When LiRhAl₂ (Cmme, orthorhombic) is calculated with PBEsol, the average volume per atom is 13.5 A^3/atom. In experiments on LiRhAl2 (Fm-3m), the volume is 13.35 Å³/atom (diffraction).

When Nb₄MnGaSi₂ (I4/mcm, tetragonal) is calculated with r²SCAN, the average volume per atom is 15.6 A^3/atom.

When BaSc₁₂Al₆N₉ (P3̄1m, trigonal) is calculated with r²SCAN, the average volume per atom is 16.5 A^3/atom.

We ran r2SCAN+U on Sr₄Ti₅O₁₄ (C2/m, monoclinic) and found that its average volume per atom is 11.9 A^3/atom.

When SrTeI₆ (R3̄, rhombohedral) is calculated with r²SCAN, the average volume per atom is 44.2 A^3/atom.

We ran r²SCAN on Ti₂Co₃Si (R3̄m, rhombohedral) and found that its average volume per atom is 12.1 A^3/atom.

When Cu₂ZnGeO₄ (I4̄2d, tetragonal) is calculated with HSE06, the average volume per atom is 14.1 A^3/atom.

When Ba3Sc2Cu6Ga2O5 (Pmm2) is calculated with r²SCAN, the average volume per atom is 16.4 A^3/atom.

When SrCu₂Al (R3̄m, rhombohedral) is calculated with r²SCAN, the average volume per atom is 21.1 A^3/atom.

When NaTi₃VO₃ (R3m, rhombohedral) is calculated with r2SCAN+rVV10, the average volume per atom is 11.6 A^3/atom.

We ran PBEsol on Hf3InB5 (P-6m2) and found that its average volume per atom is 11.8 A^3/atom.

When Mg5PtV12O36 (C2/m) is calculated with r²SCAN, the average volume per atom is 11.1 A^3/atom.

When Ti₄C₃Sb₂ (P3̄m1, trigonal) is calculated with r²SCAN, the average volume per atom is 15.1 A^3/atom.

We ran r²SCAN on TlBiO₃ (Pna2₁, orthorhombic) and found that its average volume per atom is 15.3 A^3/atom.

We ran HSE06 on KBaSrLaTi₄O₁₂ (Amm2, orthorhombic) and found that its average volume per atom is 12.1 A^3/atom.

We ran r2SCAN+rVV10 on Ti₂PTe₂ (P6₃/mmc, hexagonal) and found that its average volume per atom is 22.2 A^3/atom.